Computed values

CsCl-type PdIn was studied in PBE, where its average DOS within approximately ±0.2 eV of the Fermi level equals 0.396 states/eV per atom and its average Fermi velocity equals 9.445 10⁵ m/s.
GeSiCSn (Cm) ((001) plane strained biaxially by +1.5%) was studied in r2SCAN, where its average DOS within approximately ±0.2 eV of the Fermi level equals 0.256 states/eV per atom, its strain energy per atom equals 3.268 meV/atom and its half-trace of the in-plane stress tensor (compression negative) equals 2.035 GPa.
B2 cobalt aluminide (at a pressure of 12 GPa) was studied in r2SCAN, where its average DOS within approximately ±0.2 eV of the Fermi level equals 0.310 states/eV per atom and its average Fermi velocity equals 3.149 10⁵ m/s.
TiGe<sub>2</sub>TaO<sub>6</sub> (Fm-3m) was studied in LDA (VWN), where its average DOS within approximately ±0.2 eV of the Fermi level equals 0.432 states/eV per atom.
Ag<sub>5</sub>InSn<sub>2</sub> (Pmm2) (at a pressure of 4 GPa) was studied in LDA, where its average DOS within approximately ±0.2 eV of the Fermi level equals 0.249 states/eV per atom.
Within r2SCAN, TiNbAl<sub>6</sub> (C2/m) is found to have an average DOS within approximately ±0.2 eV of the Fermi level of 0.307 states/eV per atom.
Tl<sub>3</sub>Al (P-6m2) was studied in r2SCAN (remark: doubtful), where its average DOS within approximately ±0.2 eV of the Fermi level equals 0.314 states/eV per atom.
Within PBE, BiVSe4 (P-6m2) is found to have an average DOS within approximately ±0.2 eV of the Fermi level of 0.561 states/eV per atom, an electron spin polarization in an energy window around E<sub>F</sub> of -8.52 % and a maximum local spin moment of 1.041 μB.
CoPb2TeO6 (Fm-3m) was studied in PBEsol (remark: not the ground state), where its average DOS within approximately ±0.2 eV of the Fermi level equals 0.663 states/eV per atom, its electron spin polarization in an energy window around E<sub>F</sub> equals -98.99 % and its maximum local spin moment equals 2.508 μB. Experiment gives CoPb2TeO6 (P21/c) an ordered moment of 2.43 μB (for Co, at 5 K, by neutron diffraction, on a powder).
HfNbC<sub>2</sub> (P4/mmm) was studied in PBE, where its average DOS within approximately ±0.2 eV of the Fermi level equals 0.304 states/eV per atom, its average Fermi velocity equals 7.016 10⁵ m/s, its VRH shear modulus G equals 196.4 GPa, its VRH Young's modulus equals 474.4 GPa, its c<sub>11</sub> equals 522.3 GPa and its c<sub>12</sub> equals 172.7 GPa.
Within r2SCAN, WTiO<sub>4</sub> (I-4m2) ((001) plane strained biaxially by +3%) is found to have an average DOS within approximately ±0.2 eV of the Fermi level of 0.414 states/eV per atom, a strain energy per atom of 38.74 meV/atom and a half-trace of the in-plane stress tensor (compression negative) of 17.58 GPa.
ZrAu<sub>2</sub> (I4/mmm) was studied in PBEsol, where its average DOS within approximately ±0.2 eV of the Fermi level equals 0.540 states/eV per atom and its average Fermi velocity equals 2.483 10⁵ m/s.
Within PBE, TiNb<sub>3</sub>Ru<sub>4</sub> (Cmmm) (ε_[100] = +1%, uniaxial) is found to have an average DOS within approximately ±0.2 eV of the Fermi level of 1.033 states/eV per atom, a strain energy per atom of 0.895 meV/atom and a uniaxial stress (+ tensile, − compressive) of 2.026 GPa.
Within LDA, Ti3MoSi3Ge (Pmm2) (+2.4% biaxial strain in the (001) plane, other dimensions held) is found to have an average DOS within approximately ±0.2 eV of the Fermi level of 0.646 states/eV per atom.
Within PBE, MnFeCo2Ni4 (Pmm2) (+1% biaxial strain in the (010) plane) is found to have an average DOS within approximately ±0.2 eV of the Fermi level of 0.906 states/eV per atom, an electron spin polarization in an energy window around E<sub>F</sub> of -34.58 %, a maximum local spin moment of 3.263 μB, a strain energy per atom of 1.470 meV/atom and a half-trace of the in-plane stress tensor (compression negative) of 2.054 GPa.
La<sub>2</sub>SbO<sub>2</sub> (I4/mmm) (keeping the La<sub>2</sub>BiO<sub>2</sub> lattice) was studied in LDA (remark: doubtful), where its average DOS within approximately ±0.2 eV of the Fermi level equals 0.168 states/eV per atom.